Calculated properties

In the lab, Si3N4 (P63/m) shows a volume of 10.39 Å³/atom (200 K, diffraction).
Task: estimate the GGA-PBE result for β-silicon nitride (P63/m starting geometry).
Answer: cell volume per atom 10.6 A^3/atom

Q: What does SCAN give for tetragonal Zr₅CN₄ (I4/m)?
A: The DOS near EF (about ±0.2 eV) is 0.288 states/eV per atom.